crystal; space group; functional; remark; result; experiment
Tl2Cu2SnS4; Ibam; DFT-PBEsol; -; "a-axis lattice constant 5.196 Å; b 11.339 Å; cell length c 13.391 Å"; a = 5.379, b = 11.268, c = 13.413 Å (175 K, diffraction, on the paper's own axes)
BiTeI; P3m1, #156; revPBE; it relaxed far from the starting structure; "a-axis lattice constant 4.479 Å; cell length c 9.747 Å"; a = 4.336, c = 6.84 Å